When wurtzite aluminium antimonide is calculated with r2SCAN+D3(BJ), the shear modulus (Hill average) is 31.82 GPa, the Young's modulus (Hill average) is 80.66 GPa, the elastic constant C11 is 104.9 GPa, the elastic constant C12 is 39.37 GPa and the elastic constant C13 is 27.27 GPa. Measurements on AlSb (F-43m) find a shear modulus of 31.9 GPa. Measurements on AlSb (zincblende, F-43m) find a Young's modulus of 79.4 GPa (isotropic polycrystal average). We ran PBEsol on Rb2TeO3 (space group C2/m) (-2% biaxial strain in the (010) plane) and found that its calculated band gap is 3.50 eV. We ran PBE on lithium metatantalate (LiTaO3) (space group Cmcm) and found that its lowest optical phonon at the zone centre (negative if imaginary) is 78.96 cm⁻¹, its mean electronic relative permittivity is 3.201 and its long-wavelength refractive index (mean over directions) is 1.789. Measurements on LiTaO3 (R3c) find an electronic permittivity of 4.497 (single crystal, in the basal plane, 300 K, polarized infrared reflectivity) and a refractive index of 2.175 (single crystal, at 589 nm). We ran HSE06 on Ge2S3Sc2Se2 (space group P3m1) and found that its calculated smallest direct gap is 1.316 eV. We ran RPBE on Fe2Co4PbSi (space group R-3m) (-1% biaxial strain in the (0001) plane) and found that its net magnetic moment is 1.21 μB/atom. We ran PBEsol on CoFe (space group P-6m2) and found that its bulk modulus is 307 GPa. In experiments on CoFe (Pm-3m), the bulk modulus is 188 GPa (300 K). We ran PBEsol on low cristobalite (silicon(IV) oxide) (+2.4% axial strain in the [100] direction) and found that its mean electronic relative permittivity is 2.217 and its long-wavelength refractive index (mean over directions) is 1.489. As measured, unstrained SiO2 (P41212) has an electronic permittivity of 2.2 (along c). As measured, unstrained SiO2 (cristobalite, P41212) has a refractive index of 1.48 (average index). When BaTaO3 (space group Pm-3m) is calculated with SevenNet-0 (machine-learned potential), the formation energy is -2.91 eV/atom. We ran HSE06@PBE on CdO2Sn (space group P4/nmm) and found that its calculated smallest direct gap is 1.827 eV. When titanium(IV) oxide (TiO2) (space group Fm-3m) (with the lattice vectors of ZrO2) is calculated with PBE, the calculated band gap is 0.95 eV. As measured, unstrained TiO2 (anatase, I41/amd) has a band gap of 3.2 eV. We ran PET-OMAD-S (machine-learned potential) on Ag3KSe2 (space group C2/m) and found that its volume is 23.1 Å³/atom. Experiment gives it a volume of 23.98 Å³/atom (diffraction). We ran PBE on half-Heusler PtSnZr and found that its volume is 21.9 Å³/atom. When F6TiTl3 (space group Fm-3m) is calculated with LDA, the net magnetic moment is 0.07 μB/atom. When Zn3Bi2 (space group Pn-3m) (on the lattice of Zn3Sb2) is calculated with r2SCAN, the mean distance to the nearest neighbour is 2.719 Å and the mean distance from the Bi site to its 6 nearest neighbours is 2.719 Å. When MoPtSi (space group F-43m) (with the lattice vectors of MoNiSi) is calculated with r2SCAN, the density of states within about 0.2 eV of the Fermi level is 0.888 states/eV per atom and the mean Fermi velocity is 3.109 10⁵ m/s. When Fe7Ni (space group Im-3m) (+1.6% equibiaxial strain in (111)) is calculated with LDA, the density of states within about 0.2 eV of the Fermi level is 1.130 states/eV per atom, the spin polarisation near the Fermi level is -18.06 % and the largest spin moment on one atom is 2.519 μB. We ran PBEsol on ordered Ti0.5Hf0.5O2 (space group Cmmm) (+1.6% equibiaxial strain in (001)) and found that its mean electron effective mass is 0.96 m_e. When OSn3Zr5 (space group P6_3/mcm) is calculated with LDA, the density of states within about 0.4 eV of the Fermi level is 0.505 states/eV per atom. When C2SiTi (space group P3m1) (-2% axial strain in the [0001] direction) is calculated with PBE (remark: without LO-TO splitting), the highest zone-center phonon frequency is 806 cm-1. We ran PBE+D3(BJ) on elemental selenium (Se) (space group P3_121) and found that its lattice constant a is 4.062 Å, its lattice constant c is 5.133 Å, its density is 5.363 g/cm³, its mean distance to the nearest neighbour is 2.444 Å and its shortest distance from Se to another atom is 2.444 Å. When it is measured, a = 4.36, c = 4.95 Å (298 K, crystalline) and the density is 4.79 g/cm³ (metallic, 298 K). When MoSi2Ti (space group R-3m) is calculated with PET-OMat-S (machine-learned potential), the shear modulus (Hill average) is 34.56 GPa, the Young's modulus (Hill average) is 95.17 GPa, the elastic constant C11 is 181.8 GPa, the elastic constant C12 is 86.80 GPa, the elastic constant C13 is 114.2 GPa and the elastic constant C33 is 167.9 GPa. We ran PBE on La2ORb2Sb2 (space group Imm2) and found that its volume is 33.1 Å³/atom. When Fe2Co2PtNi3 (space group Pmm2) (-2.4% uniaxial strain along [100]) is calculated with PBE, the density of states within about 0.2 eV of the Fermi level is 0.757 states/eV per atom, the spin polarisation near the Fermi level is -58.05 %, the largest spin moment on one atom is 2.965 μB, the energy relative to the unstrained cell is 3.270 meV/atom and the uniaxial stress, positive in tension is -3.414 GPa. When SrMn2As2 (space group P-3m1) (+1% biaxial strain in the (0001) plane) is calculated with LDA (remark: not the ground state), the density of states within about 0.2 eV of the Fermi level is 0.806 states/eV per atom, the spin polarisation near the Fermi level is -0.44 % and the largest spin moment on one atom is 2.202 μB. When unstrained SrMn2As2 (trigonal CaAl2Si2-type, P-3m1) is measured, the ordered moment is 3.6 μB (for Mn, neutron diffraction).